First-principles data

At the LDA level, a (001)-oriented film of TiGe$_2$ (~11 Å thick, outermost Ti replaced by Nb) shows a N(E) within ~0.2 eV of E$_F$ of 0.828 states/eV per atom.
According to PBEsol, a neutral Rh-on-Ru antisite defect (RhRu) in RuRh in R$\bar{3}$m, rhombohedral (32-atom host supercell) has a N(E) within ~0.4 eV of E$_F$ of 1.081 states/eV per atom.
According to HSE06@PBE, a ferroelectric orthorhombic HfO$_2$(1 0 0) slab (slab thickness = 7.9 Å) has a theoretical lowest direct bandgap of 5.907 eV. In experiments on bulk HfO2 (monoclinic, P21/c), the smallest direct gap is 5.61 eV (powder, 300 K, diffuse reflectance).
According to PBE, a NiAs-type CrSb(11$\bar{2}$0) slab in P6$_3$/mmc, hexagonal (slab thickness = 8.0 Å) has a work function of 4.58 eV.
At the PBEsol level, a neutral vacant Mg site (VMg) in MgZn$_2$O$_3$ in P2$_1$, monoclinic (24-atom host supercell) shows a total spin magnetic moment of the cell of 2 Bohr magnetons and a largest atomic spin magnetic moment of 0.407 Bohr magnetons.
According to AM05, substitutional Zn on the Co site (ZnCo) in CoTe$_2$ in Pnnm, orthorhombic (1 of 8 replaced) (remark: doubtful: it includes the strain energy of another functional's geometry) has a substitution energy E$_{sub}$ of 0.76 eV.
According to PBE, a CuAu-type MgIn(1 1 0) slab (slab thickness = 13.9 Å) has a mean distance to the closest neighbouring atom of 3.172 angstrom, a vertical distance between the film's topmost and bottommost nuclei of 11.84 angstrom and a shortest interatomic distance d$_{min}$ of 3.157 angstrom.
At the PBEsol level, Hf$_4$AgZnAl$_2$Ga$_4$ in P$\bar{1}$, triclinic shows a cell volume per atom of 16.7 Å³/atom.
At the PBEsol level, a neutral vacant Li site (VLi) (site 2 of 2) in Li$_2$TaNbO$_6$ in R3, rhombohedral (40-atom cell, μ$_i$ = μ$_i$(pure element)) shows an E$_f$ of 5.63 eV.
According to r2SCAN, an AlCu$_2$InO$_4$(11$\bar{2}$0) slab in P$\bar{3}$m1, trigonal (slab thickness = 6.2 Å) has an E$_{vac}$ − E$_{VBM}$ of 4.65 eV.
At the r2SCAN level, the (110) surface of B2 ScAl in Pm-3m (7.1 Å film) shows a work function of 4.02 eV.
At the r2SCAN+D3(BJ) level, substitutional Br on the Se site (BrSe) (next to 2 Hf and 1 Pt) in HfPtS$_2$Se$_2$ in Pm, monoclinic (1 of 8 replaced) shows an a of 5.988 angstrom, a cell length b of 3.653 angstrom, a cell length c of 6.030 angstrom, an average of the 3 shortest interatomic distances from the doping site of 2.846 angstrom and a lattice volume change on a per-atom basis of 0.757 %.
At the MACE-MPA-0 (machine-learned potential) level, a TiTaCo$_2$Si$_2$(1 0 0) slab in Pmn2$_1$, orthorhombic (slab thickness = 5.5 Å) shows a surface energy γ of 2.80 J/m^2.
At the PET-OMat-S (machine-learned potential) level, a Heusler Co$_2$MnGa(1 1 0) slab (slab thickness = 6.1 Å) shows a surface energy γ of 2.13 J/m^2.
At the PBE+D3(BJ) level, a sheet of SnSSe in C2/m (2 layers) shows an E$_{vac}$ − E$_{CBM}$ of 5.23 eV.
According to PBE, the (110) surface of SnO2 in I-42d (10.3 Å film) has a mean distance to the closest neighbouring atom of 1.990 angstrom, a vertical distance between the film's topmost and bottommost nuclei of 6.957 angstrom and a shortest interatomic distance d$_{min}$ of 1.961 angstrom.
According to PBEsol, a neutral Co-on-Al antisite defect (CoAl) (10-fold site) in RuCoAl$_4$ in R$\bar{3}$m, rhombohedral (24-atom cell, μ$_i$ = μ$_i$(pure element)) has an E$_f$ of 1.36 eV.
At the optB86b-vdW level, a (11$\bar{2}$0)-oriented film of NbB$_2$ (~9 Å thick, outermost Nb replaced by Hf) shows a N(E) within ~0.2 eV of E$_F$ of 0.141 states/eV per atom.
At the LDA level, Hf2MoWO10 in Cm shows a theoretical band-gap energy of 0.00 eV.
According to PBE, a neutral vacant O site (VO) (next to 3 Cd and 1 Mg) in Mg$_2$CdZnO$_4$ in P3m1, trigonal (32-atom host supercell) has an average outward relaxation of the first-neighbor shell around the defect of -0.039 angstrom and a largest host-atom relaxation distance of 0.638 angstrom.
According to PBEsol, the (11-20) surface of CoCu in P-6m2 (4.9 Å film) has a magnetic moment of 0.85 μB per atom.
According to PBEsol, the (100) surface of BaPb in Cmcm (7.9 Å film) has a N(E) within ~0.2 eV of E$_F$ of 0.938 states/eV per atom.
At the SevenNet-l3i5 (machine-learned potential) level, TiMoSi$_2$ in Pmn2$_1$, orthorhombic (remark: without LO-TO splitting) shows a highest optical phonon frequency at Γ of 421 cm⁻¹.
At the PBE level, a neutral vacant Sc site (VSc) in rock-salt ScN in Fm$\bar{3}$m, cubic (32-atom host supercell) shows a total spin magnetic moment of the cell of 1.002 Bohr magnetons and a largest atomic spin magnetic moment of 0.083 Bohr magnetons.